DFT results

1. TiSi4C5 (R3m): GFN1-xTB (tight binding) hole mass (harmonic mean over directions) 1.302 m_e
2. tetragonal Li2MnCoP2 (P-4m2): MACE-MPA-0 (machine-learned potential) bulk modulus 71 GPa
3. Al2Mo (Fm-3m), on the lattice of Al2Cu: rSCAN (remark: doubtful) largest spin moment on one atom 1.185 μB
4. orthorhombic Al4PBi2Sb (Pmm2): hybrid DFT (HSE06) calculated smallest direct gap 0.903 eV
5. orthorhombic In2Ga2P3Sb (Amm2): DFT (PBE) formation energy -0.20 eV per atom
6. rhombohedral MgSiO3 (R32): PBEsol+D3 calculated band gap 4.67 eV [experiment: MgSiO3 (enstatite, Pbca): band gap 8.8 eV (300 K, normal-incidence specular reflectance)]
7. monoclinic Ge6SSe2Te3 (C2): DFT (PBE) volume 25.4 Å³ per atom
8. tetragonal Sr2CuO4 (I4/mmm), uniaxially strained by -1.5% along [001]: DFT (LDA) energy relative to the unstrained cell 2.212 meV/atom, uniaxial stress, positive in tension -3.680 GPa
9. tetragonal Ba2HfTiO6 (P4/mmm): DFT (PBEsol) (remark: doubtful: the cells may differ in a second way, such as a distortion that only some of them made, so their differences needn't come from the stated change) energy relative to the Pmm2 order 2.647 meV/atom
10. monoclinic MgZnSiO4 (C2/m), uniaxially strained by -2% along [010]: GLLB-SC (remark: doubtful) hole mass (harmonic mean over directions) 1.738 m_e
11. rhombohedral Fe3PtNi3 (R3m), -2.4% isotropic strain within the (0001) plane: PET-OMat-S (machine-learned potential) energy relative to the unstrained cell 8.659 meV/atom, mean in-plane stress, positive in tension -7.534 GPa
12. HfZrO4 (Cmmm): GW (G0W0@PBE) calculated band gap 5.32 eV
13. rhombohedral In2GaAlP4 (R3m), P = 1 GPa: DFT (LDA) calculated smallest direct gap 0.706 eV
14. Pt: DFT (PBEsol) elastic constant C44 80.51 GPa [experiment: C44 76.5 GPa (fcc)]
15. SnSi2O6 (C2), at 8 GPa: DFT (LDA) (remark: doubtful) hole mass (harmonic mean over directions) 2.232 m_e
16. trigonal HgTe (P3221), +2.25% isotropic strain within the (0001) plane: DFT (PBEsol) energy relative to the unstrained cell 3.583 meV/atom, mean in-plane stress, positive in tension 0.826 GPa
17. HfTiSi2N4O2 (P1): LDA+U mean electron effective mass 1.48 electron masses
18. hexagonal close-packed Pd: DFT (PBEsol) bulk modulus 202 GPa [experiment: Pd (Fm-3m): bulk modulus 195 GPa (corrected for zero-point effects)]
19. Sr2STe (R-3m): PET-OMat-S (machine-learned potential) formation energy -1.91 eV per atom
20. trigonal VMo2S3Se3 (P3m1): SevenNet-l3i5 (machine-learned potential) (remark: doubtful: it includes the strain energy of another functional's geometry) formation energy -0.75 eV per atom
21. MgZnSe2 (P3m1): DFT (LDA) volume 24.0 Å³ per atom
22. rhombohedral SrSc2TiO6 (R32): AM05 volume 12.6 Å³ per atom
23. orthorhombic HfVO4 (Pmc21): DFT (PBE) net magnetic moment 0.17 μB per atom
24. monoclinic LiAg2 (P2/m): SevenNet-l3i5 (machine-learned potential) shear modulus (Hill average) 16.75 GPa, Young's modulus (Hill average) 45.75 GPa
25. cubic HfN (Fm-3m), lattice parameters set to InN values: DFT (PBE) bulk modulus 152 GPa [experiment: unstrained HfN (rock salt, Fm-3m): bulk modulus 306 GPa (from single-crystal elastic constants)]
26. karrooite (MgTi2O5) (Cmcm): DFT (PBE) volume 11.6 Å³ per atom [experiment: volume 11.37 Å³/atom (diffraction)]
27. cubic BaSrHf2O6 (Fm-3m): WC formation energy -3.59 eV per atom
28. tetragonal SrCa2F6 (I4/mmm): DFT (PBEsol) mean electronic relative permittivity 2.274, long-wavelength refractive index (mean over directions) 1.508, birefringence (extraordinary less ordinary index) 0.002
29. monoclinic W5Mo2C7 (Cm), uniaxially strained by +2.4% along [001]: DFT (r2SCAN) density of states within about 0.4 eV of the Fermi level 0.161 states/eV per atom, energy relative to the unstrained cell 12.10 meV/atom, uniaxial stress, positive in tension 15.21 GPa
30. tetragonal GeHfO4 (P-421m): DFT (PBE) volume 11.3 Å³ per atom [experiment: GeHfO4 (I41/a): volume 10.34 Å³/atom (diffraction)]
31. WReS4, two-dimensional structure, +1% in-plane uniaxial strain perpendicular to the shortest lattice vector: DFT (LDA) work function 4.64 eV
32. monoclinic ZrTiSn2S8 (C2/m): PET-OMAD-S (machine-learned potential) volume 22.0 Å³ per atom